Simulation summary

In the lab, unstrained U2OsC2 (filled MoSi2 type, I4/mmm) shows a = 3.46, c = 12.58 Å. At the DFT-PBEsol level, U2OsC2 in I4/mmm (+1.2% biaxial strain in the (001) plane) shows a lattice constant a of 3.453 Å, a lattice constant c of 12.27 Å, a density of 15.67 g/cm³, a mean distance to the nearest neighbour of 2.165 Å, a shortest distance from C to its first shell of neighbours of 2.106 Å and a longest distance from C to its first shell of neighbours of 2.464 Å.
According to DFT-PBEsol, Fe2CoNiGe8 (iron cobalt nickel germanide) in Immm (-1.6% (010) biaxial strain) has a lattice constant a of 5.984 Å, a lattice constant b of 8.085 Å, a lattice constant c of 7.925 Å, a density of 7.018 g/cm³, a mean distance to the nearest neighbour of 2.261 Å and a shortest distance from Ni to its first shell of neighbours of 2.294 Å.
When unstrained TiTe2 (CdI2 type, P-3m1) is measured, a = 3.766 Å. When unstrained TiTe2 (P-3m1) is measured, the density is 6.24 g/cm³. At the r²SCAN+D3(BJ) level, CdI2-type TiTe2 (-2% (11-20) biaxial strain) shows a lattice constant a of 3.729 Å, a lattice constant c of 6.426 Å, a density of 6.411 g/cm³, a mean distance to the nearest neighbour of 2.736 Å, a shortest distance from Ti to its first shell of neighbours of 2.736 Å and a longest distance from Ti to its first shell of neighbours of 2.758 Å.
According to DFT-PBEsol, Rb2AgCoCl6 (rubidium silver cobalt chloride) in P-3m1 has a lattice constant a of 6.839 Å, a lattice constant c of 6.525 Å, a density of 3.458 g/cm³ and a mean distance to the nearest neighbour of 2.511 Å.
At the DFT-r2SCAN level, ScTe2 (scandium telluride) in Immm shows a lattice constant a of 4.004 Å, a lattice constant b of 5.967 Å, a lattice constant c of 13.84 Å, a density of 6.030 g/cm³, a mean distance to the nearest neighbour of 2.914 Å and a shortest distance from Sc to its first shell of neighbours of 2.892 Å.
According to DFT-r2SCAN, ScBiS3 (scandium bismuth sulfide) in P-1 has a lattice constant a of 7.694 Å, a lattice constant b of 7.861 Å, a lattice constant c of 10.34 Å, a density of 4.635 g/cm³ and a mean distance to the nearest neighbour of 2.583 Å.
According to DFT-r2SCAN, Sc2In2Al3N7 (scandium indium aluminum nitride) in Cm (-0.8% uniaxial strain parallel to [010]) has a lattice constant a of 9.793 Å, a lattice constant b of 4.403 Å, a lattice constant c of 6.918 Å, a density of 5.614 g/cm³, a mean distance to the nearest neighbour of 2.075 Å and a shortest distance from Sc to its first shell of neighbours of 2.152 Å.
At the DFT-HSE06 level, RbMgCuTe2 (rubidium magnesium copper telluride) in I-4m2 (+3% uniaxial strain parallel to [110]) shows a lattice constant a of 4.471 Å, a lattice constant c of 15.46 Å, a density of 4.608 g/cm³, a mean distance to the nearest neighbour of 2.977 Å, a shortest distance from Mg to its first shell of neighbours of 2.768 Å and a longest distance from Mg to its first shell of neighbours of 3.230 Å.
In the lab, RbTe (Pbam) shows a = 11.151, b = 5.854, c = 4.821 Å (Rietveld refinement of powder diffraction data, on the paper's own axes). According to DFT-HSE06, RbTe (rubidium telluride) in Pbam has a lattice constant a of 5.959 Å, a lattice constant b of 11.26 Å, a lattice constant c of 4.891 Å, a density of 4.314 g/cm³ and a mean distance to the nearest neighbour of 3.243 Å.
At the DFT-PBEsol level, the Ni-Cu compound Ni5Cu in P-6m2 shows a lattice constant a of 2.453 Å, a lattice constant c of 12.14 Å, a density of 9.369 g/cm³ and a mean distance to the nearest neighbour of 2.451 Å.
According to DFT-r2SCAN, the Cd-Al compound Cd5Al2 in C2/c has a lattice constant a of 13.62 Å, a lattice constant b of 5.304 Å, a lattice constant c of 8.013 Å, a density of 7.071 g/cm³, a mean distance to the nearest neighbour of 2.940 Å and a β of the conventional cell of 90.52 °.
At the DFT-PBEsol level, the Mn-Fe-Co compound Mn2Fe2Co3 in Cm shows a lattice constant a of 16.21 Å, a lattice constant b of 3.885 Å, a lattice constant c of 2.399 Å, a density of 8.839 g/cm³, a mean distance to the nearest neighbour of 2.374 Å and a β of the conventional cell of 97.91 °.
At the DFT-PBEsol level, the Pd-Pt-Ni compound Pd3Pt2Ni3 in R3m shows a lattice constant a of 2.690 Å, a lattice constant c of 51.12 Å, a density of 13.78 g/cm³, a mean distance to the nearest neighbour of 2.595 Å, a shortest distance from Pt to its first shell of neighbours of 2.582 Å and a longest distance from Pt to its first shell of neighbours of 2.802 Å.
At the DFT-HSE06 level, As4GeS8 in F-43m (pressurized to 4.5 GPa) shows a lattice constant a of 10.25 Å, a density of 3.877 g/cm³, a mean distance to the nearest neighbour of 2.314 Å, a shortest distance from As to its first shell of neighbours of 2.394 Å, a longest distance from As to its first shell of neighbours of 2.688 Å and a change in volume of -8.143 %.
In experiments on unstrained PbO2 (plattnerite, P42/mnm), the density is 9.64 g/cm³. According to DFT-r2SCAN, PbO2 (lead oxide) in Pnma (-1.5% (010) biaxial strain) has a lattice constant a of 7.979 Å, a lattice constant b of 3.565 Å, a lattice constant c of 5.558 Å, a density of 10.05 g/cm³, a mean distance to the nearest neighbour of 2.207 Å and a shortest distance from Pb to its first shell of neighbours of 2.206 Å.
Measurements on InPd (Pm-3m) find a = 3.25 Å (B2). According to DFT-r2SCAN, B2 InPd has a lattice constant a of 3.267 Å, a density of 10.54 g/cm³, a mean distance to the nearest neighbour of 2.829 Å and a shortest distance from Pd to another atom of 2.829 Å.
At the DFT-r2SCAN level, AlIn3NAs3 in P3m1 shows a lattice constant a of 4.040 Å, a lattice constant c of 13.34 Å, a density of 5.372 g/cm³ and a mean distance to the nearest neighbour of 2.404 Å.
As measured, unstrained MoP (P-6m2) has a density of 7.34 g/cm³. As measured, unstrained MoP (WC type, hexagonal, P-6m2) has a = 3.23, c = 3.207 Å. At the DFT-r2SCAN level, WC-type MoP (-2% (11-20) biaxial strain) shows a lattice constant a of 3.201 Å, a lattice constant c of 3.117 Å, a density of 7.485 g/cm³, a mean distance to the nearest neighbour of 2.420 Å, a shortest distance from P to its first shell of neighbours of 2.420 Å and a longest distance from P to its first shell of neighbours of 2.436 Å.
When C8H22N2O20 (P-1) is measured, a = 6.237, b = 7.194, c = 10.475 Å (single crystal, 100 K, single-crystal X-ray diffraction, on the paper's own axes). According to rVV10, C8H22N2O20 in P-1 (at 3 GPa) has a lattice constant a of 5.682 Å, a lattice constant b of 6.986 Å, a lattice constant c of 10.22 Å, a density of 1.944 g/cm³, a mean distance to the nearest neighbour of 1.135 Å and a shortest distance from C to its first shell of neighbours of 1.242 Å.
According to DFT-r2SCAN, Ba2YZrO6 (barium yttrium zirconium oxide) in C2/m (pressurized to 15 GPa) has a lattice constant a of 10.17 Å, a lattice constant b of 5.834 Å, a lattice constant c of 5.966 Å, a density of 6.357 g/cm³, a mean distance to the nearest neighbour of 2.167 Å and a shortest distance from Zr to its first shell of neighbours of 2.050 Å.
According to DFT-r2SCAN, Pb3CdSnTe5 (lead cadmium tin telluride) in R3m has a lattice constant a of 4.534 Å, a lattice constant c of 55.49 Å, a density of 7.518 g/cm³, a mean distance to the nearest neighbour of 3.180 Å, a shortest distance from Cd to its first shell of neighbours of 3.088 Å and a longest distance from Cd to its first shell of neighbours of 3.092 Å.
According to DFT-HSE06, Si3Ge5 in R3m (+1.5% biaxial strain in the (0001) plane) has a lattice constant a of 4.006 Å, a lattice constant c of 38.45 Å, a density of 4.170 g/cm³, a mean distance to the nearest neighbour of 2.415 Å, a shortest distance from Ge to its first shell of neighbours of 2.407 Å and a longest distance from Ge to its first shell of neighbours of 2.463 Å.
According to DFT-r2SCAN, Ni6AlTe2 (nickel aluminum telluride) in I4mm has a lattice constant a of 3.703 Å, a lattice constant c of 18.81 Å, a density of 8.169 g/cm³, a mean distance to the nearest neighbour of 2.485 Å, a shortest distance from Ni to its first shell of neighbours of 2.467 Å and a longest distance from Ni to its first shell of neighbours of 2.697 Å.
According to DFT-PBEsol, the Au-Ga compound Au6Ga in R-3 has a lattice constant a of 11.93 Å, a lattice constant c of 2.882 Å, a density of 17.55 g/cm³ and a mean distance to the nearest neighbour of 2.647 Å.
Measurements on PbZrF6 (Cmme) find a density of 5.9 g/cm³. At the DFT-r2SCAN level, PbZrF6 (lead zirconium fluoride) in Cmme shows a lattice constant a of 7.537 Å, a lattice constant b of 11.24 Å, a lattice constant c of 5.319 Å, a density of 6.080 g/cm³ and a mean distance to the nearest neighbour of 2.137 Å.
At the DFT-PBEsol level, Sr2FeIr4Ge3 (strontium iron iridium germanide) in P-4m2 shows a lattice constant a of 4.198 Å, a lattice constant c of 10.32 Å, a density of 11.12 g/cm³, a mean distance to the nearest neighbour of 2.629 Å, a shortest distance from Fe to its first shell of neighbours of 2.479 Å and a longest distance from Fe to its first shell of neighbours of 2.479 Å.
According to DFT-r2SCAN, SnCd3Se4 (tin cadmium selenide) in I4/mmm (-3% (001) biaxial strain) has a lattice constant a of 5.609 Å, a lattice constant c of 11.73 Å, a density of 6.948 g/cm³, a mean distance to the nearest neighbour of 2.805 Å, a shortest distance from Cd to its first shell of neighbours of 2.804 Å and a longest distance from Cd to its first shell of neighbours of 2.932 Å.
When GeTe (halite, Fm-3m) at ambient pressure is measured, the density is 6.14 g/cm³. When GeTe (β, rock-salt, Fm-3m) at ambient pressure is measured, a = 6.01 Å (high-temperature phase, stable above 630-700 K). According to DFT-r2SCAN, rock-salt GeTe (pressurized to 2 GPa) has a lattice constant a of 5.907 Å, a density of 6.453 g/cm³, a mean distance to the nearest neighbour of 2.953 Å, a shortest distance from Ge to its first shell of neighbours of 2.953 Å, a longest distance from Ge to its first shell of neighbours of 2.953 Å and a change in volume of -3.467 %.
When CaSc2O4 (Pnma) is measured, a = 9.65, b = 3.16, c = 11.2 Å (diffraction, on the paper's own axes). When unstrained CaSc2O4 (Pnma) is measured, the density is 3.89 g/cm³. At the DFT-r2SCAN level, CaSc2O4 in Pnma (+3% uniaxial strain along [010]) shows a lattice constant a of 9.396 Å, a lattice constant b of 3.241 Å, a lattice constant c of 11.05 Å, a density of 3.830 g/cm³, a mean distance to the nearest neighbour of 2.143 Å and a shortest distance from Ca to its first shell of neighbours of 2.442 Å.
At the DFT-r2SCAN level, ordered Nb2In0.5Ga0.5C in P-6m2 shows a lattice constant a of 3.160 Å, a lattice constant c of 14.00 Å, a density of 7.959 g/cm³, a mean distance to the nearest neighbour of 2.372 Å, a shortest distance from Ga to its first shell of neighbours of 2.827 Å and a longest distance from Ga to its first shell of neighbours of 3.160 Å.
At the DFT-r2SCAN level, GeSb2Se2Te2 in R-3m shows a lattice constant a of 4.155 Å, a lattice constant c of 37.70 Å, a density of 6.445 g/cm³ and a mean distance to the nearest neighbour of 2.893 Å.
At the HSE06+D3 level, W3S2Se4 in P3m1 (+1.5% uniaxial strain parallel to [11-20]) shows a lattice constant a of 3.228 Å, a lattice constant c of 19.94 Å, a density of 8.522 g/cm³, a mean distance to the nearest neighbour of 2.470 Å, a shortest distance from W to its first shell of neighbours of 2.405 Å and a longest distance from W to its first shell of neighbours of 2.514 Å.